Relaxed structures from a DFT study of Ag on Si's site in Si (Fd-3m)

They can include metastable forms and reference structures, such as a clean host or a free molecule. Learned potentials proposed many of the starting structures, and made any amorphous part.

A periodic cell (AgSi53, net moment 1 μB), relaxed in HSE06:
54
Lattice="8.1665 -8.1665 0 8.1665 0 8.1665 0 -8.1665 8.1665" pbc="T T T"
Si 4.764 -3.401 2.036
Si 7.461 -6.13 2.124
Si 2.05 -0.69 2.124
Si 8.822 -10.214 3.404
Si 6.109 -7.513 3.409
Si 3.4 -4.766 3.39
Si 4.771 -6.116 4.746
Si 2.048 -3.397 4.746
Si 4.76 -0.688 4.749
Si 7.482 -8.851 4.772
Si 10.213 -6.12 4.772
Si 7.48 -3.403 4.751
Si 8.894 -12.925 6.121
Si 6.124 -10.212 6.138
Si 11.568 -10.209 6.118
Si 8.847 -7.486 6.125
Si 3.416 -7.439 6.116
Si 6.125 -4.763 6.118
Si 7.518 -11.569 7.468
Si 4.769 -8.816 7.466
Si 10.209 -8.848 7.476
Si 7.486 -6.122 7.476
Si 12.924 -6.146 7.471
Si 2.148 -6.034 7.478
Si 4.763 -3.403 7.471
Si 10.186 -3.404 7.474
Si 7.372 -0.778 7.49
Ag 8.851 -15.648 8.717
Si 6.155 -12.959 8.798
Si 11.609 -12.893 8.836
Si 14.245 -10.251 8.849
Si 3.377 -10.173 8.798
Si 8.853 -10.204 8.851
Si 6.131 -7.479 8.851
Si 11.563 -7.492 8.851
Si 8.841 -4.767 8.852
Si 10.227 -11.56 10.196
Si 12.915 -8.863 10.202
Si 7.497 -8.837 10.203
Si 4.778 -6.104 10.196
Si 10.2 -6.131 10.203
Si 7.471 -3.412 10.201
Si 11.58 -15.623 11.567
Si 8.875 -12.929 11.561
Si 14.302 -12.939 11.593
Si 6.13 -10.203 11.555
Si 11.557 -10.201 11.593
Si 8.848 -7.484 11.586
Si 12.933 -11.567 12.932
Si 10.207 -8.831 12.956
Si 7.501 -6.128 12.957
Si 14.285 -15.677 14.286
Si 11.572 -12.924 14.299
Si 8.823 -10.205 14.292

A periodic cell (AgSi53, charge -1), relaxed in HSE06:
54
Lattice="8.1665 -8.1665 0 8.1665 0 8.1665 0 -8.1665 8.1665" pbc="T T T"
Si 4.771 -3.396 2.025
Si 7.543 -6.187 2.188
Si 2.005 -0.596 2.19
Si 8.835 -10.196 3.434
Si 6.119 -7.506 3.444
Si 3.412 -4.751 3.405
Si 7.482 -8.852 4.81
Si 4.773 -6.118 4.76
Si 10.233 -6.1 4.817
Si 2.043 -3.392 4.76
Si 7.497 -3.399 4.757
Si 4.769 -0.672 4.759
Si 8.901 -12.93 6.115
Si 11.589 -10.215 6.129
Si 3.412 -7.436 6.108
Si 6.119 -4.743 6.129
Si 6.121 -10.216 6.174
Si 8.855 -7.478 6.157
Si 7.443 -0.701 7.449
Si 7.523 -11.59 7.487
Si 10.228 -8.851 7.491
Si 4.75 -8.811 7.484
Si 2.097 -6.088 7.455
Si 7.485 -6.102 7.491
Si 12.962 -6.142 7.485
Si 4.771 -3.396 7.515
Si 10.19 -3.361 7.489
Ag 8.854 -15.648 8.774
Si 11.577 -12.929 8.805
Si 14.3 -10.192 8.802
Si 6.209 -13.002 8.855
Si 8.86 -10.209 8.861
Si 3.337 -10.118 8.857
Si 6.129 -7.473 8.86
Si 11.584 -7.482 8.861
Si 8.85 -4.742 8.862
Si 10.232 -11.582 10.196
Si 12.954 -8.856 10.199
Si 7.496 -8.839 10.209
Si 4.763 -6.098 10.199
Si 10.215 -6.115 10.208
Si 7.48 -3.366 10.197
Si 11.594 -15.61 11.613
Si 8.882 -12.925 11.602
Si 14.308 -12.918 11.572
Si 6.129 -10.206 11.569
Si 11.572 -10.199 11.572
Si 8.856 -7.477 11.58
Si 12.941 -11.557 12.934
Si 10.216 -8.838 12.942
Si 7.496 -6.115 12.941
Si 14.294 -15.683 14.269
Si 11.594 -12.899 14.341
Si 8.81 -10.196 14.277

A periodic cell (AgSi53, charge -2, net moment 1 μB), relaxed in HSE06:
54
Lattice="8.1665 -8.1665 0 8.1665 0 8.1665 0 -8.1665 8.1665" pbc="T T T"
Si 4.763 -3.404 2.022
Si 7.505 -6.149 2.101
Si 2.03 -0.655 2.11
Si 8.864 -10.203 3.414
Si 6.125 -7.473 3.411
Si 3.406 -4.763 3.41
Si 7.483 -8.848 4.76
Si 4.764 -6.139 4.76
Si 10.215 -6.116 4.762
Si 2.028 -3.406 4.759
Si 7.499 -3.405 4.756
Si 4.765 -0.669 4.756
Si 8.891 -12.937 6.12
Si 6.124 -10.21 6.138
Si 11.578 -10.219 6.123
Si 8.85 -7.485 6.128
Si 3.399 -7.443 6.119
Si 6.112 -4.752 6.126
Si 7.498 -11.591 7.475
Si 10.215 -8.851 7.482
Si 4.745 -8.835 7.474
Si 2.062 -6.11 7.46
Si 7.482 -6.118 7.479
Si 12.951 -6.133 7.473
Si 4.761 -3.401 7.51
Si 10.199 -3.376 7.474
Si 7.458 -0.696 7.45
Ag 8.85 -15.663 8.796
Si 11.561 -12.944 8.795
Si 8.848 -10.217 8.85
Si 14.303 -10.196 8.793
Si 6.117 -7.484 8.848
Si 11.579 -7.484 8.849
Si 8.845 -4.75 8.847
Si 6.156 -12.963 8.867
Si 3.372 -10.173 8.868
Si 10.217 -11.593 10.191
Si 12.957 -8.851 10.19
Si 7.485 -8.847 10.202
Si 4.744 -6.117 10.195
Si 10.208 -6.12 10.2
Si 7.485 -3.371 10.193
Si 11.573 -15.661 11.584
Si 8.837 -12.933 11.575
Si 14.299 -12.929 11.557
Si 6.123 -10.213 11.573
Si 11.565 -10.199 11.555
Si 8.848 -7.484 11.574
Si 12.931 -11.564 12.916
Si 10.209 -8.846 12.939
Si 7.485 -6.122 12.936
Si 14.29 -15.692 14.278
Si 11.575 -12.921 14.304
Si 8.802 -10.205 14.282

A periodic cell (AgSi53, charge -3), relaxed in HSE06 with forces of up to 0.12 eV/Å left:
54
Lattice="8.1665 -8.1665 0 8.1665 0 8.1665 0 -8.1665 8.1665" pbc="T T T"
Si 7.489 -6.125 2.01
Si 4.776 -3.416 2.03
Si 2.077 -0.709 2.025
Si 8.906 -10.191 3.387
Si 6.141 -7.422 3.38
Si 3.405 -4.762 3.433
Si 7.496 -8.831 4.711
Si 10.199 -6.129 4.714
Si 4.76 -6.16 4.772
Si 2.006 -3.407 4.773
Si 7.516 -3.403 4.769
Si 4.768 -0.648 4.77
Si 8.894 -12.942 6.146
Si 6.136 -10.191 6.107
Si 11.578 -10.219 6.125
Si 8.848 -7.484 6.113
Si 3.387 -7.435 6.149
Si 6.104 -4.749 6.129
Si 7.48 -11.583 7.473
Si 4.746 -8.849 7.475
Si 10.21 -8.846 7.48
Si 2.026 -6.135 7.495
Si 7.482 -6.12 7.476
Si 12.949 -6.116 7.473
Si 4.757 -3.398 7.525
Si 10.214 -3.383 7.474
Si 7.496 -0.67 7.483
Si 11.543 -12.951 8.797
Si 8.84 -10.212 8.849
Si 14.315 -10.182 8.793
Si 6.113 -7.483 8.848
Si 11.577 -7.478 8.848
Si 8.848 -4.752 8.846
Ag 8.868 -15.677 8.855
Si 6.128 -12.932 8.893
Si 3.427 -10.23 8.895
Si 10.201 -11.595 10.197
Si 7.479 -8.844 10.212
Si 12.966 -8.835 10.193
Si 4.729 -6.127 10.199
Si 10.209 -6.117 10.211
Si 7.495 -3.363 10.196
Si 14.3 -12.933 11.548
Si 11.562 -10.192 11.548
Si 11.558 -15.707 11.556
Si 8.788 -12.942 11.551
Si 6.122 -10.212 11.595
Si 8.845 -7.482 11.588
Si 12.932 -11.563 12.906
Si 10.211 -8.847 12.953
Si 7.48 -6.116 12.952
Si 14.301 -15.698 14.309
Si 11.56 -12.936 14.273
Si 8.797 -10.2 14.305

A periodic cell (AgSi53, charge -1, net moment 2 μB), relaxed in HSE06:
54
Lattice="8.1665 -8.1665 0 8.1665 0 8.1665 0 -8.1665 8.1665" pbc="T T T"
Si 4.764 -3.401 2.036
Si 7.441 -6.101 2.062
Si 2.072 -0.718 2.061
Si 8.853 -10.21 3.391
Si 6.118 -7.48 3.393
Si 3.404 -4.762 3.409
Si 7.489 -8.843 4.739
Si 10.206 -6.127 4.74
Si 4.767 -6.132 4.755
Si 2.034 -3.399 4.755
Si 7.494 -3.403 4.757
Si 4.762 -0.672 4.756
Si 8.892 -12.927 6.139
Si 6.132 -10.203 6.117
Si 11.572 -10.212 6.12
Si 8.847 -7.486 6.117
Si 3.411 -7.442 6.137
Si 6.121 -4.76 6.121
Si 7.499 -11.568 7.47
Si 4.769 -8.834 7.468
Si 10.21 -8.847 7.475
Si 2.123 -6.052 7.49
Si 7.486 -6.123 7.475
Si 12.926 -6.131 7.472
Si 4.764 -3.402 7.483
Si 10.202 -3.405 7.472
Si 7.404 -0.755 7.505
Ag 8.853 -15.644 8.766
Si 6.12 -12.924 8.829
Si 11.599 -12.902 8.834
Si 3.41 -10.21 8.827
Si 8.848 -10.205 8.85
Si 14.258 -10.24 8.845
Si 6.13 -7.485 8.85
Si 11.564 -7.485 8.85
Si 8.847 -4.766 8.849
Si 10.219 -11.566 10.198
Si 12.925 -8.853 10.202
Si 7.491 -8.843 10.209
Si 4.769 -6.114 10.198
Si 10.206 -6.125 10.211
Si 7.48 -3.406 10.202
Si 11.57 -15.656 11.553
Si 8.843 -12.933 11.551
Si 14.304 -12.943 11.585
Si 6.126 -10.207 11.574
Si 11.556 -10.196 11.585
Si 8.848 -7.485 11.588
Si 12.932 -11.567 12.922
Si 10.206 -8.834 12.963
Si 7.498 -6.128 12.963
Si 14.29 -15.682 14.306
Si 11.564 -12.934 14.282
Si 8.818 -10.205 14.309

A periodic cell (AgSi53, charge +1, net moment 2 μB), relaxed in HSE06:
54
Lattice="8.1665 -8.1665 0 8.1665 0 8.1665 0 -8.1665 8.1665" pbc="T T T"
Si 4.764 -3.402 2.059
Si 7.434 -6.074 2.169
Si 2.096 -0.727 2.17
Si 8.813 -10.228 3.423
Si 6.102 -7.519 3.424
Si 3.393 -4.774 3.397
Si 7.485 -8.847 4.784
Si 4.76 -6.112 4.764
Si 10.212 -6.121 4.787
Si 2.055 -3.407 4.765
Si 7.472 -3.399 4.764
Si 4.767 -0.693 4.764
Si 8.83 -12.925 6.105
Si 6.118 -10.214 6.13
Si 11.572 -10.212 6.131
Si 3.41 -7.502 6.104
Si 8.848 -7.485 6.136
Si 6.12 -4.761 6.131
Si 2.133 -6.038 7.399
Si 7.395 -0.765 7.4
Si 7.499 -11.558 7.478
Si 4.775 -8.833 7.478
Si 10.211 -8.848 7.479
Si 7.485 -6.121 7.479
Si 12.922 -6.136 7.478
Si 4.763 -3.403 7.488
Si 10.197 -3.409 7.479
Ag 8.847 -15.654 8.806
Si 6.144 -12.948 8.808
Si 11.582 -12.919 8.843
Si 3.386 -10.187 8.808
Si 8.852 -10.203 8.846
Si 14.278 -10.22 8.843
Si 6.132 -7.481 8.847
Si 11.564 -7.489 8.847
Si 8.843 -4.766 8.847
Si 10.217 -11.561 10.19
Si 12.925 -8.851 10.191
Si 7.491 -8.843 10.194
Si 4.773 -6.117 10.191
Si 10.204 -6.127 10.195
Si 7.481 -3.405 10.19
Si 11.594 -15.615 11.591
Si 8.886 -12.909 11.588
Si 14.29 -12.924 11.565
Si 6.135 -10.197 11.562
Si 11.574 -10.21 11.565
Si 8.847 -7.485 11.559
Si 12.932 -11.568 12.923
Si 10.209 -8.843 12.907
Si 7.488 -6.125 12.907
Si 14.283 -15.634 14.267
Si 11.578 -12.921 14.298
Si 8.866 -10.213 14.268

A periodic cell (AgSi53, charge +1), relaxed in HSE06 with forces of up to 0.14 eV/Å left:
54
Lattice="8.1665 -8.1665 0 8.1665 0 8.1665 0 -8.1665 8.1665" pbc="T T T"
Si 7.38 -6.053 2.113
Si 4.766 -3.4 2.056
Si 2.126 -0.773 2.112
Si 8.816 -10.217 3.387
Si 6.107 -7.518 3.392
Si 3.397 -4.769 3.393
Si 7.49 -8.843 4.755
Si 4.769 -6.116 4.751
Si 10.204 -6.128 4.754
Si 2.05 -3.402 4.755
Si 7.476 -3.397 4.759
Si 4.764 -0.69 4.755
Si 8.884 -12.935 6.144
Si 6.13 -10.207 6.116
Si 11.562 -10.201 6.116
Si 8.847 -7.486 6.115
Si 3.411 -7.445 6.136
Si 6.132 -4.77 6.116
Si 7.516 -11.552 7.464
Si 4.788 -8.818 7.46
Si 10.204 -8.842 7.472
Si 7.492 -6.126 7.472
Si 12.905 -6.142 7.469
Si 2.179 -6.007 7.507
Si 4.763 -3.403 7.451
Si 10.19 -3.422 7.471
Si 7.332 -0.816 7.518
Ag 8.85 -15.646 8.728
Si 6.118 -12.92 8.77
Si 3.416 -10.21 8.769
Si 8.851 -10.196 8.849
Si 6.14 -7.481 8.848
Si 11.556 -7.49 8.849
Si 8.843 -4.774 8.85
Si 11.628 -12.874 8.858
Si 14.222 -10.275 8.878
Si 10.225 -11.543 10.194
Si 12.896 -8.861 10.204
Si 7.5 -8.834 10.203
Si 4.795 -6.107 10.195
Si 10.2 -6.131 10.204
Si 7.473 -3.431 10.204
Si 11.58 -15.617 11.546
Si 8.881 -12.928 11.542
Si 14.305 -12.946 11.605
Si 6.136 -10.196 11.558
Si 11.551 -10.198 11.605
Si 8.849 -7.484 11.585
Si 12.932 -11.568 12.927
Si 10.202 -8.821 12.962
Si 7.509 -6.135 12.963
Si 14.294 -15.664 14.31
Si 11.565 -12.931 14.278
Si 8.839 -10.192 14.317

A periodic cell (Si54), relaxed in DD-RSH-CAM:
{"group": "Imma", "cell": {"a": 3.85, "b": 3.85, "c": 5.444}, "sites": [["Si", "4e", 0, 0.25, 0.3744]]}

A periodic cell (AgSi53, charge +1), relaxed in DD-RSH-CAM:
54
Lattice="8.1665 -8.1665 0 8.1665 0 8.1665 0 -8.1665 8.1665" pbc="T T T"
Si 7.401 -6.061 2.08
Si 4.766 -3.399 2.053
Si 2.117 -0.755 2.079
Si 8.819 -10.215 3.373
Si 6.11 -7.515 3.377
Si 3.398 -4.769 3.388
Si 7.492 -8.84 4.743
Si 4.775 -6.112 4.743
Si 10.203 -6.13 4.746
Si 2.054 -3.397 4.746
Si 4.759 -0.694 4.749
Si 7.472 -3.402 4.753
Si 8.887 -12.922 6.149
Si 6.136 -10.2 6.107
Si 11.56 -10.201 6.115
Si 8.847 -7.486 6.11
Si 3.422 -7.442 6.142
Si 6.133 -4.771 6.115
Si 4.76 -3.406 7.444
Si 7.516 -11.538 7.465
Si 4.801 -8.817 7.462
Si 10.204 -8.842 7.47
Si 7.493 -6.128 7.469
Si 12.894 -6.144 7.469
Si 2.203 -5.98 7.527
Si 10.188 -3.433 7.471
Si 7.309 -0.84 7.542
Ag 8.845 -15.653 8.663
Si 6.113 -12.915 8.756
Si 3.422 -10.216 8.755
Si 11.647 -12.853 8.885
Si 14.199 -10.299 8.898
Si 8.856 -10.19 8.853
Si 6.146 -7.476 8.852
Si 11.549 -7.493 8.853
Si 8.84 -4.782 8.853
Si 10.23 -11.528 10.207
Si 12.884 -8.866 10.212
Si 7.503 -8.831 10.208
Si 4.808 -6.102 10.207
Si 10.196 -6.135 10.21
Si 7.468 -3.445 10.212
Si 11.581 -15.618 11.539
Si 8.88 -12.925 11.535
Si 14.312 -12.951 11.627
Si 6.136 -10.197 11.554
Si 11.546 -10.19 11.628
Si 8.848 -7.484 11.598
Si 12.932 -11.568 12.936
Si 10.196 -8.816 12.986
Si 7.512 -6.141 12.986
Si 14.281 -15.674 14.315
Si 11.56 -12.936 14.273
Si 8.83 -10.206 14.322

A periodic cell (AgSi53, net moment 1 μB), relaxed in DD-RSH-CAM:
54
Lattice="8.1665 -8.1665 0 8.1665 0 8.1665 0 -8.1665 8.1665" pbc="T T T"
Si 4.764 -3.402 2.038
Si 7.452 -6.119 2.128
Si 2.061 -0.699 2.128
Si 8.823 -10.214 3.403
Si 6.109 -7.513 3.409
Si 3.399 -4.767 3.39
Si 4.77 -6.117 4.746
Si 2.048 -3.398 4.747
Si 4.76 -0.688 4.749
Si 7.482 -8.851 4.771
Si 10.213 -6.12 4.772
Si 7.479 -3.403 4.751
Si 8.894 -12.926 6.121
Si 6.124 -10.211 6.137
Si 11.568 -10.209 6.118
Si 8.847 -7.486 6.125
Si 3.415 -7.438 6.116
Si 6.125 -4.763 6.119
Si 7.518 -11.568 7.467
Si 4.77 -8.815 7.465
Si 10.209 -8.848 7.476
Si 7.487 -6.122 7.476
Si 12.923 -6.147 7.47
Si 2.146 -6.035 7.477
Si 4.763 -3.403 7.472
Si 10.186 -3.405 7.473
Si 7.371 -0.779 7.484
Ag 8.848 -15.651 8.727
Si 6.152 -12.956 8.796
Si 11.607 -12.895 8.834
Si 14.246 -10.25 8.847
Si 3.381 -10.176 8.796
Si 8.854 -10.204 8.851
Si 6.131 -7.479 8.851
Si 11.563 -7.492 8.851
Si 8.841 -4.767 8.852
Si 10.228 -11.56 10.195
Si 12.916 -8.863 10.202
Si 7.498 -8.836 10.202
Si 4.778 -6.104 10.196
Si 10.2 -6.131 10.202
Si 7.471 -3.411 10.201
Si 11.582 -15.622 11.568
Si 8.875 -12.928 11.562
Si 14.302 -12.938 11.593
Si 6.131 -10.202 11.555
Si 11.557 -10.201 11.594
Si 8.848 -7.484 11.587
Si 12.933 -11.567 12.932
Si 10.207 -8.83 12.957
Si 7.501 -6.127 12.957
Si 14.284 -15.678 14.284
Si 11.572 -12.924 14.299
Si 8.823 -10.206 14.29

A periodic cell (AgSi53, charge -1), relaxed in DD-RSH-CAM:
54
Lattice="8.1665 -8.1665 0 8.1665 0 8.1665 0 -8.1665 8.1665" pbc="T T T"
Si 4.771 -3.396 2.027
Si 7.532 -6.176 2.191
Si 2.016 -0.607 2.193
Si 8.835 -10.197 3.434
Si 6.117 -7.507 3.444
Si 3.411 -4.752 3.406
Si 7.482 -8.852 4.81
Si 4.772 -6.118 4.761
Si 10.233 -6.1 4.817
Si 2.043 -3.392 4.76
Si 7.497 -3.399 4.758
Si 4.77 -0.672 4.759
Si 8.902 -12.93 6.115
Si 11.59 -10.216 6.13
Si 3.411 -7.435 6.108
Si 6.118 -4.742 6.13
Si 6.12 -10.217 6.174
Si 8.855 -7.478 6.157
Si 7.443 -0.701 7.448
Si 7.524 -11.589 7.486
Si 10.228 -8.851 7.49
Si 4.75 -8.81 7.483
Si 2.096 -6.089 7.454
Si 7.485 -6.102 7.491
Si 12.961 -6.143 7.483
Si 4.771 -3.396 7.517
Si 10.189 -3.361 7.488
Ag 8.854 -15.648 8.784
Si 11.576 -12.93 8.803
Si 14.301 -10.191 8.8
Si 6.205 -12.998 8.852
Si 8.86 -10.209 8.861
Si 3.342 -10.122 8.854
Si 6.129 -7.473 8.86
Si 11.584 -7.483 8.861
Si 8.849 -4.742 8.862
Si 10.233 -11.583 10.195
Si 12.955 -8.856 10.198
Si 7.496 -8.838 10.209
Si 4.762 -6.097 10.198
Si 10.215 -6.115 10.207
Si 7.48 -3.365 10.196
Si 11.595 -15.609 11.613
Si 8.883 -12.924 11.602
Si 14.308 -12.919 11.571
Si 6.13 -10.205 11.569
Si 11.572 -10.199 11.571
Si 8.856 -7.477 11.581
Si 12.941 -11.557 12.933
Si 10.216 -8.838 12.942
Si 7.496 -6.114 12.941
Si 14.294 -15.684 14.268
Si 11.594 -12.898 14.341
Si 8.81 -10.196 14.276

A periodic cell (AgSi53, charge -2, net moment 1 μB), relaxed in DD-RSH-CAM:
54
Lattice="8.1665 -8.1665 0 8.1665 0 8.1665 0 -8.1665 8.1665" pbc="T T T"
Si 4.763 -3.404 2.023
Si 7.498 -6.141 2.103
Si 2.038 -0.663 2.113
Si 8.863 -10.204 3.414
Si 6.124 -7.473 3.411
Si 3.405 -4.764 3.412
Si 7.483 -8.848 4.759
Si 4.763 -6.14 4.761
Si 10.215 -6.116 4.762
Si 2.027 -3.406 4.76
Si 7.499 -3.405 4.757
Si 4.765 -0.669 4.757
Si 8.892 -12.937 6.12
Si 6.123 -10.21 6.137
Si 11.579 -10.22 6.123
Si 8.85 -7.485 6.129
Si 3.399 -7.442 6.12
Si 6.111 -4.752 6.126
Si 7.456 -0.697 7.449
Si 7.499 -11.59 7.473
Si 10.215 -8.852 7.481
Si 4.746 -8.834 7.472
Si 2.063 -6.109 7.46
Si 7.482 -6.118 7.478
Si 12.95 -6.133 7.472
Si 4.761 -3.402 7.511
Si 10.198 -3.377 7.473
Ag 8.85 -15.664 8.801
Si 11.561 -12.944 8.794
Si 8.848 -10.217 8.85
Si 14.303 -10.196 8.792
Si 6.117 -7.483 8.848
Si 11.578 -7.484 8.849
Si 8.845 -4.75 8.847
Si 6.154 -12.96 8.864
Si 3.376 -10.176 8.866
Si 10.217 -11.593 10.191
Si 12.958 -8.851 10.189
Si 7.485 -8.847 10.202
Si 4.744 -6.117 10.194
Si 10.208 -6.12 10.2
Si 7.484 -3.371 10.192
Si 11.575 -15.66 11.584
Si 8.837 -12.932 11.576
Si 14.299 -12.929 11.556
Si 6.123 -10.213 11.574
Si 11.565 -10.199 11.555
Si 8.848 -7.485 11.575
Si 12.932 -11.564 12.915
Si 10.21 -8.846 12.939
Si 7.485 -6.121 12.937
Si 14.289 -15.693 14.278
Si 11.575 -12.921 14.304
Si 8.801 -10.204 14.282

A periodic cell (AgSi53, charge -3), relaxed in DD-RSH-CAM:
54
Lattice="8.1665 -8.1665 0 8.1665 0 8.1665 0 -8.1665 8.1665" pbc="T T T"
Si 7.552 -6.191 2.007
Si 4.81 -3.451 2.024
Si 2.131 -0.761 2.081
Si 8.881 -10.193 3.399
Si 6.141 -7.416 3.383
Si 3.394 -4.749 3.429
Si 7.482 -8.824 4.721
Si 10.197 -6.119 4.725
Si 4.743 -6.148 4.762
Si 1.999 -3.392 4.774
Si 7.508 -3.392 4.758
Si 4.758 -0.645 4.77
Si 8.892 -12.933 6.143
Si 6.13 -10.191 6.117
Si 11.579 -10.219 6.131
Si 8.843 -7.478 6.119
Si 3.377 -7.424 6.146
Si 6.102 -4.747 6.116
Si 7.48 -11.584 7.472
Si 4.735 -8.843 7.472
Si 10.21 -8.846 7.48
Si 2.026 -6.124 7.493
Si 7.476 -6.111 7.476
Si 12.944 -6.115 7.471
Si 4.761 -3.403 7.522
Si 10.206 -3.364 7.471
Si 7.471 -0.667 7.475
Ag 8.944 -15.762 8.834
Si 11.536 -12.939 8.796
Si 8.838 -10.211 8.849
Si 14.298 -10.173 8.793
Si 6.104 -7.478 8.846
Si 11.572 -7.473 8.849
Si 8.843 -4.737 8.845
Si 6.173 -12.981 8.885
Si 3.452 -10.251 8.891
Si 10.195 -11.592 10.204
Si 7.474 -8.84 10.207
Si 12.959 -8.827 10.2
Si 4.723 -6.114 10.192
Si 10.202 -6.109 10.207
Si 7.481 -3.352 10.189
Si 14.3 -12.931 11.546
Si 11.565 -15.685 11.568
Si 8.787 -12.949 11.552
Si 6.113 -10.206 11.59
Si 11.559 -10.191 11.553
Si 8.843 -7.481 11.585
Si 12.93 -11.561 12.909
Si 7.479 -6.113 12.949
Si 10.209 -8.844 12.952
Si 14.287 -15.689 14.301
Si 11.555 -12.925 14.285
Si 8.783 -10.184 14.301

A periodic cell (AgSi53, charge -1), relaxed in DD-RSH-CAM:
54
Lattice="8.1665 -8.1665 0 8.1665 0 8.1665 0 -8.1665 8.1665" pbc="T T T"
Si 4.764 -3.401 2.037
Si 7.435 -6.093 2.068
Si 2.079 -0.724 2.067
Si 8.853 -10.21 3.392
Si 6.118 -7.48 3.394
Si 3.404 -4.762 3.41
Si 7.489 -8.842 4.739
Si 10.206 -6.127 4.74
Si 4.767 -6.132 4.755
Si 2.033 -3.4 4.756
Si 7.494 -3.403 4.758
Si 4.762 -0.672 4.756
Si 8.892 -12.927 6.139
Si 6.132 -10.203 6.117
Si 11.572 -10.212 6.121
Si 8.847 -7.486 6.118
Si 3.411 -7.441 6.137
Si 6.12 -4.761 6.121
Si 7.499 -11.567 7.468
Si 4.769 -8.834 7.467
Si 10.21 -8.847 7.475
Si 2.123 -6.052 7.487
Si 7.486 -6.123 7.475
Si 12.925 -6.131 7.471
Si 4.764 -3.402 7.483
Si 10.202 -3.405 7.471
Si 7.402 -0.757 7.499
Ag 8.851 -15.645 8.771
Si 6.118 -12.922 8.827
Si 11.598 -12.903 8.832
Si 3.413 -10.212 8.826
Si 8.848 -10.206 8.85
Si 14.259 -10.239 8.843
Si 6.129 -7.485 8.85
Si 8.847 -4.766 8.85
Si 11.565 -7.485 8.85
Si 10.219 -11.566 10.197
Si 12.926 -8.853 10.201
Si 7.491 -8.843 10.209
Si 4.768 -6.114 10.197
Si 10.206 -6.125 10.21
Si 7.48 -3.405 10.201
Si 11.572 -15.655 11.554
Si 8.844 -12.931 11.553
Si 14.304 -12.942 11.585
Si 6.126 -10.206 11.574
Si 11.556 -10.196 11.585
Si 8.848 -7.485 11.589
Si 12.932 -11.567 12.921
Si 10.207 -8.834 12.962
Si 7.498 -6.127 12.962
Si 14.29 -15.681 14.305
Si 11.564 -12.934 14.281
Si 8.818 -10.205 14.307

A periodic cell (AgSi53, charge +1, net moment 2 μB), relaxed in DD-RSH-CAM:
54
Lattice="8.1665 -8.1665 0 8.1665 0 8.1665 0 -8.1665 8.1665" pbc="T T T"
Si 4.764 -3.402 2.06
Si 7.426 -6.066 2.173
Si 2.104 -0.735 2.173
Si 8.813 -10.228 3.423
Si 6.101 -7.519 3.425
Si 3.392 -4.774 3.397
Si 7.485 -8.847 4.784
Si 4.759 -6.112 4.765
Si 10.213 -6.121 4.787
Si 2.055 -3.407 4.765
Si 7.471 -3.398 4.765
Si 4.768 -0.694 4.765
Si 8.829 -12.925 6.105
Si 6.118 -10.214 6.13
Si 11.572 -10.212 6.132
Si 3.41 -7.502 6.104
Si 8.848 -7.485 6.135
Si 6.12 -4.761 6.132
Si 2.136 -6.036 7.396
Si 7.392 -0.767 7.397
Si 7.5 -11.558 7.477
Si 4.776 -8.833 7.477
Si 10.211 -8.848 7.479
Si 7.486 -6.121 7.479
Si 12.922 -6.136 7.478
Si 4.763 -3.403 7.489
Si 10.197 -3.409 7.478
Ag 8.847 -15.654 8.812
Si 6.142 -12.945 8.806
Si 11.582 -12.919 8.843
Si 3.389 -10.19 8.807
Si 8.853 -10.204 8.846
Si 14.278 -10.219 8.842
Si 6.131 -7.48 8.847
Si 11.564 -7.489 8.847
Si 8.843 -4.766 8.847
Si 10.217 -11.561 10.19
Si 12.925 -8.851 10.19
Si 7.492 -8.842 10.193
Si 4.773 -6.117 10.191
Si 10.204 -6.127 10.194
Si 7.481 -3.405 10.19
Si 11.594 -15.615 11.591
Si 8.886 -12.908 11.589
Si 14.29 -12.924 11.565
Si 6.136 -10.197 11.562
Si 11.575 -10.21 11.565
Si 8.847 -7.485 11.559
Si 12.932 -11.568 12.923
Si 10.209 -8.843 12.906
Si 7.488 -6.125 12.906
Si 14.283 -15.634 14.266
Si 11.578 -12.921 14.298
Si 8.866 -10.213 14.268

A periodic cell (AgSi53, charge +1), relaxed in DD-RSH-CAM:
54
Lattice="8.1665 -8.1665 0 8.1665 0 8.1665 0 -8.1665 8.1665" pbc="T T T"
Si 7.367 -6.038 2.131
Si 4.766 -3.4 2.058
Si 2.141 -0.788 2.131
Si 8.815 -10.221 3.391
Si 6.104 -7.519 3.396
Si 3.396 -4.77 3.395
Si 7.49 -8.842 4.756
Si 4.766 -6.117 4.754
Si 10.204 -6.129 4.754
Si 2.049 -3.405 4.758
Si 7.476 -3.395 4.761
Si 4.766 -0.689 4.757
Si 8.882 -12.937 6.142
Si 6.129 -10.208 6.115
Si 11.563 -10.202 6.116
Si 8.847 -7.485 6.116
Si 3.408 -7.446 6.135
Si 6.131 -4.768 6.116
Si 7.516 -11.552 7.463
Si 4.787 -8.817 7.459
Si 10.205 -8.843 7.471
Si 7.492 -6.125 7.471
Si 12.906 -6.142 7.468
Si 2.17 -6.014 7.501
Si 4.762 -3.404 7.454
Si 10.19 -3.422 7.47
Si 7.336 -0.814 7.505
Ag 8.847 -15.648 8.757
Si 6.117 -12.919 8.771
Si 3.418 -10.211 8.77
Si 8.851 -10.196 8.848
Si 6.14 -7.481 8.847
Si 11.556 -7.489 8.848
Si 8.844 -4.774 8.848
Si 11.621 -12.88 8.852
Si 14.227 -10.269 8.873
Si 10.226 -11.544 10.191
Si 12.898 -8.86 10.201
Si 7.5 -8.834 10.201
Si 4.793 -6.107 10.191
Si 10.201 -6.13 10.203
Si 7.473 -3.43 10.201
Si 11.583 -15.615 11.549
Si 8.883 -12.924 11.545
Si 14.303 -12.944 11.601
Si 6.138 -10.194 11.558
Si 11.553 -10.199 11.601
Si 8.85 -7.484 11.583
Si 12.932 -11.567 12.925
Si 10.205 -8.821 12.957
Si 7.508 -6.133 12.957
Si 14.296 -15.661 14.306
Si 11.566 -12.93 14.277
Si 8.843 -10.191 14.313
